Calculated properties

With r2SCAN, we obtain for ZrTa<sub>2</sub>NbN<sub>4</sub> (Cmmm) (at p = 3 GPa) a longest distance from N to its first shell of neighbours of 2.228 Å and a change in volume of -0.921 %.
With PBEsol, we obtain for GaAlAsSb (P3m1) (remark: without LO-TO splitting) a top optical phonon of 353 cm-1.
Calculations on PbHgAsBr (R3m) with PET-OMAD-S (machine-learned potential) (remark: without LO-TO splitting) yield a top optical phonon of 233 cm-1.
Calculations on Ga<sub>3</sub>ScO<sub>6</sub> (R3) with r2SCAN (remark: without LO-TO splitting) yield a top optical phonon of 683 cm-1.
Calculations on Li<sub>2</sub>AgAl<sub>3</sub>O<sub>6</sub> (C2/m) ((001)-plane biaxial strain: -1.6%) with PBE yield an energy relative to the unstrained cell of 3.740 meV/atom and a mean in-plane stress, positive in tension of -3.891 GPa.
With PBE, we obtain for YInSnMoS<sub>8</sub> (I-4m2) (remark: doubtful) a density of states within about 0.4 eV of the Fermi level of 0.179 states/eV per atom.
Calculations on ZrSi2O6 (C2) with HSE06 yield a theoretical smallest direct gap of 7.171 eV.
With PET-OMAD-S (machine-learned potential), we obtain for CuSn (Pm-3m) a volume of 18 Å³/atom. Measurements on CuSn (P63/mmc) find a volume of 19.33 Å³/atom (diffraction).
Calculations on KLaPt<sub>2</sub>Sb<sub>2</sub> (Pmm2) ((001)-plane biaxial strain: -1%) with PBE yield a density of states within about 0.2 eV of the Fermi level of 0.558 states/eV per atom, an energy relative to the unstrained cell of 1.386 meV/atom and a mean in-plane stress, positive in tension of -0.818 GPa.
With r2SCAN, we obtain for GeSi3 (P3m1) (remark: without LO-TO splitting) a top optical phonon of 499 cm-1. In experiments on Si0.75Ge0.25 (diamond-type random alloy, Fd-3m), the highest zone-centre phonon is 502 cm⁻¹ (film, 300 K, Raman scattering).
With PET-OMat-S (machine-learned potential), we obtain for Sn<sub>3</sub>GeO<sub>8</sub> (Pmmm) ((001)-plane biaxial strain: -1.5%) an energy relative to the unstrained cell of 8.909 meV/atom and a mean in-plane stress, positive in tension of -8.207 GPa.
With r2SCAN, we obtain for HfTaNb<sub>2</sub>C<sub>4</sub> (Cmmm) (at p = 3 GPa) a volume of 11 Å³/atom.
With PET-OMat-S (machine-learned potential), we obtain for IrNi2AgAl4 (P4/mmm) (remark: without LO-TO splitting) a top optical phonon of 341 cm-1.
With PBE, we obtain for KNbO3 (Amm2) (+2% uniaxial strain along [100]) an energy relative to the unstrained cell of 4.216 meV/atom and a uniaxial stress, positive in tension of 5.116 GPa.
Calculations on anatase TiO2 (I41/amd) (-2% biaxial strain in the (110) plane) with GFN1-xTB (tight binding) (remark: without LO-TO splitting) yield a top optical phonon of 573 cm-1. Experiment gives unstrained TiO2 (anatase, I41/amd) a highest zone-centre phonon of 639 cm⁻¹ (powder, Raman).
Calculations on NiO (P42/mmc) (+2% uniaxial strain along [100]) with r2SCAN (remark: without LO-TO splitting) yield a top optical phonon of 706 cm-1. Measurements on unstrained NiO (R-3m) find a highest zone-centre phonon of 398.6 cm⁻¹ (295 K, infrared reflectivity).
With PBE, we obtain for cubic rubidium lead iodide (Pm-3m) a bulk modulus of 15 GPa.
Calculations on HfPtSi (F-43m) with GW (G0W0 from PBEsol) yield a theoretical band gap of 1.7 eV.
Calculations on SnCO<sub>4</sub> (Cc) with LAK yield a mean electron mass of 0.52 m_e.
With WC, we obtain for Cs<sub>2</sub>HgF<sub>4</sub> (I4/mmm) ((001)-plane biaxial strain: +1.5%) an energy relative to the unstrained cell of 1.210 meV/atom and a mean in-plane stress, positive in tension of 0.603 GPa.
Calculations on TaRhIr<sub>2</sub> (P4/mmm) with PBE yield a density of states within about 0.2 eV of the Fermi level of 0.392 states/eV per atom and a mean Fermi velocity of 6.094 10⁵ m/s.
Calculations on Sr<sub>4</sub>FeNbO<sub>8</sub> (Cmmm) with r2SCAN yield a net moment of 0.0 μB/atom.
With PBEsol, we obtain for GaAl<sub>2</sub>AsSb<sub>2</sub> (Imm2) (at p = 1.5 GPa) a lattice constant a of 4.211 Å, a lattice constant b of 12.61 Å, a lattice constant c of 5.935 Å, a density of 4.658 g/cm³, a mean distance to the nearest neighbour of 2.511 Å and a shortest distance from Sb to its first shell of neighbours of 2.621 Å.
With LDA, we obtain for AlScO<sub>3</sub> (P3m1) (at p = 4.5 GPa) a theoretical smallest direct gap of 3.791 eV.
Calculations on H<sub>2</sub>Mg<sub>2</sub>SiO<sub>5</sub> (Imm2) with HSE06@PBE yield a theoretical band gap of 6.2 eV.
Calculations on Fe6PtNi5 (P4/mmm) (+0.8% uniaxial strain along [110]) with PBE yield a theoretical band gap of 0.0 eV.
Calculations on ferroelectric orthorhombic zirconia ((001)-plane biaxial strain: +0.5%) with PBE (remark: doubtful) yield a mean electron mass of 1.96 m_e.
Calculations on CsCl-type RuSi (Pm-3m) (+1.2% shear strain between [001] and [110]) with PBE yield an energy relative to the unstrained cell of 0.291 meV/atom and a shear stress of 0.699 GPa.
With r2SCAN, we obtain for antimony trioxide (Fdd2) (remark: doubtful) a mean electron mass of 1.12 m_e.
Calculations on Ta3NbO10 (Pm) (+3.6% biaxial strain in the (001) plane, other dimensions held) with PET-MAD-S 1.6 (machine-learned potential) yield an energy relative to the unstrained cell of 5.101 meV/atom and a mean in-plane stress, positive in tension of 1.156 GPa.
Calculations on cubic perovskite SrNbO<sub>3</sub> with PET-OMat-S (machine-learned potential) yield a longitudinal speed of sound in a polycrystal of 6.881 km/s, a transverse speed of sound in a polycrystal of 3.583 km/s and an elastic Debye temperature of 499.2 K.
Calculations on MoPI (P-6m2) with rev-vdW-DF2 yield a lattice constant a of 3.402 Å, a lattice constant c of 12.38 Å, a density of 6.792 g/cm³ and a mean distance to the nearest neighbour of 2.622 Å.